First-principles data

1. Ti2CIn MAX phase: PBEsol resistivity from phonons at 300 K (in the basal plane) 8.608 μΩ cm, resistivity from phonons at 300 K (along c) 40.09 μΩ cm, electron-phonon coupling constant λ 0.128, electrons' mean free path at 300 K 18.65 nm; vs experimental value: resistivity 20 μΩ cm (300 K)
2. AgNiMg2Sb2 (P-4m2, No. 115): LDA volume 19 Å³/atom
3. RuTaN (P4/nmm, No. 129): LDA formation energy -0.8 eV/atom
4. TaNb2C3 (P-3m1, No. 164): r²SCAN formation energy -0.7 eV/atom
5. layered LiCoO2 (R-3m), -1% biaxial strain in the (10-10) plane: PBEsol (remark: doubtful) strain normal to the (10-10) plane 0.562 %
6. RuZr2N (P63/mmc, No. 194): LDA density of states within about 0.2 eV of the Fermi level 0.410 states/eV per atom
7. O3-sodium cobalt oxide (R-3m, No. 166): PBEsol lattice constant a 2.888 Å, lattice constant c 15.43 Å, density 5.092 g/cm³, mean distance to the nearest neighbour 2.023 Å; vs experimental value: a = 2.886, c = 15.587 Å (O3-type layered, 300 K, hexagonal setting, synchrotron powder XRD)
8. L12 Cu3Pt, under 6 GPa: PW91 volume 12 Å³/atom
9. antifluorite lithium oxide, (001) plane strained biaxially by -2%: LDA mean electron effective mass 0.49 m_e
10. zinc-blende AlAs (F-43m), +0.75% biaxial strain in the (110) plane: PBE (remark: without LO-TO splitting) highest zone-center phonon frequency 343 cm-1; vs experimental value: unstrained AlAs (zinc blende, F-43m): highest zone-centre phonon 363 cm⁻¹ (Raman)
11. rock-salt magnesium selenide, under uniaxial strain of +1.5% in the [110] direction: HSE06@PBE calculated band gap 2.6 eV; vs experimental value: unstrained MgSe (zinc blende, F-43m): band gap 4.05 eV (300 K)
12. zinc-blende indium phosphide (F-43m, No. 216), under uniaxial strain of +1.5% in the [001] direction: SCAN volume 26 Å³/atom; vs experimental value: unstrained InP (F-43m): volume 25.41 Å³/atom (diffraction)